{"compound": "pyrite-type NiAs2", "space_group": "Pa-3", "method": "PET-OMAD-S (machine-learned potential)", "bulk modulus K [GPa]": 122}
{"compound": "sudburyite (palladium antimonide)", "space_group": "No. 194", "method": "MACE-MPA-0 (machine-learned potential)", "bulk modulus K [GPa]": 101}
{"compound": "Cd2SSe", "space_group": "P-6m2", "method": "PBEsol", "bulk modulus K [GPa]": 76}
{"compound": "MoZr2C2N", "space_group": "No. 156", "method": "PBEsol", "bulk modulus K [GPa]": 271}
{"compound": "Li2AgIn", "space_group": "F-43m", "method": "PET-OMAD-S (machine-learned potential)", "bulk modulus K [GPa]": 49}
{"compound": "AgPb", "space_group": "No. 123", "method": "PBEsol", "bulk modulus K [GPa]": 67}
{"compound": "monoclinic HfO2", "space_group": "P21/c", "measured": "bulk modulus 195 GPa (X-ray diffraction under pressure)", "method": "PET-OMAD-S (machine-learned potential)", "bulk modulus K [GPa]": 190}
{"compound": "tantalum", "space_group": "No. 229", "measured": "bulk modulus 200 GPa", "method": "PBEsol", "bulk modulus K [GPa]": 208}
{"compound": "A15 Mo3Ge", "method": "PET-OMAD-S (machine-learned potential)", "bulk modulus K [GPa]": 234}
{"compound": "bcc chromium", "system": "at p = 8 GPa", "measured": "Cr (bcc, Im-3m) at ambient pressure: bulk modulus 160 GPa", "method": "PET-OMAD-S (machine-learned potential)", "bulk modulus K [GPa]": 284}
{"compound": "Ta3NbC4", "space_group": "Pm-3m", "method": "PBE", "bulk modulus K [GPa]": 320}
{"compound": "AuCd-type MoPt", "method": "PBEsol", "bulk modulus K [GPa]": 307}
{"compound": "rock-salt lead telluride", "measured": "bulk modulus 39.8 GPa", "method": "PBE", "bulk modulus K [GPa]": 40}
{"compound": "CuMgPdSn", "space_group": "No. 216", "method": "PBEsol", "bulk modulus K [GPa]": 111}
{"compound": "PtAl4", "space_group": "I4/mmm", "method": "PBEsol", "bulk modulus K [GPa]": 110}
{"compound": "niobium carbide", "space_group": "No. 187", "system": "using the NbN cell parameters", "measured": "unstrained NbC (Fm-3m): bulk modulus 296 GPa", "method": "LDA", "bulk modulus K [GPa]": 377}